Calculated properties

We ran PET-OMat-S (machine-learned potential) on AgCuSn2 (P-3m1) and found that its elastic stiffness coefficient c44 is 24.13 GPa, its isotropic Poisson ratio (VRH) is 0.366, its longitudinal sound velocity vl (polycrystalline) is 3.248 km/s, its aggregate shear-wave velocity VS is 1.494 km/s and its Debye temperature from elastic constants is 179.6 K. We ran DFT-PBEsol on rock-salt potassium fluoride and found that its Voigt–Reuss–Hill shear modulus is 18.41 GPa, its aggregate Young's modulus Y (VRH) is 46.84 GPa, its elastic stiffness coefficient c11 is 72.67 GPa, its elastic stiffness coefficient c12 is 14.97 GPa and its elastic stiffness coefficient c44 is 13.52 GPa. Measurements on KF (Fm-3m) find a shear modulus of 17 GPa (rocksalt), a Young's modulus of 42.58 GPa (NaCl structure, polycrystal, 298 K, Voigt-Reuss-Hill average of single-crystal constants, from single-crystal elastic constants), a C11 of 65.6 GPa (NaCl type, single crystal, 298 K), a C12 of 15.2 GPa (single crystal, 300 K) and a C44 of 12.3 GPa (rocksalt, low-temperature limit). We ran DFT-r2SCAN on LiAsH6 (R-3) and found that its density is 2.123 g cm⁻³, its mean NN distance is 1.647 Å, its lattice parameter a is 4.409 Å, its c is 12.25 Å and its mean radius of the first coordination shell around the hydrogen site is 1.606 Å. We ran SevenNet-0 (machine-learned potential) on hexagonal close-packed osmium (-0.8% equibiaxial strain in (0001)) and found that its average volume per atom is 14.3 Å^3/atom. Measurements on unstrained Os (P63/mmc) find a volume of 13.99 Å³/atom (diffraction). We ran optB88-vdW on InNa₂ (No. 140) (remark: doubtful) and found that its density of states N(E) averaged over approximately EF ± 0.2 eV is 0.395 states/eV per atom. When CN₂Ti₂V (No. 107) is calculated with DFT-PBE, the density of states N(E) averaged over approximately EF ± 0.2 eV is 0.458 states/eV per atom. We ran PET-OMAD-S (machine-learned potential) on B2 YZn and found that its average volume per atom is 21.8 Å^3/atom. Measurements on YZn (Pm-3m) find a volume of 22.56 Å³/atom (diffraction). When rutile iridium oxide (-2.4% equibiaxial strain in (001)) is calculated with DFT-PBEsol, the average volume per atom is 10.2 Å^3/atom. In the lab, unstrained IrO2 (P42/mnm) shows a volume of 10.68 Å³/atom (diffraction).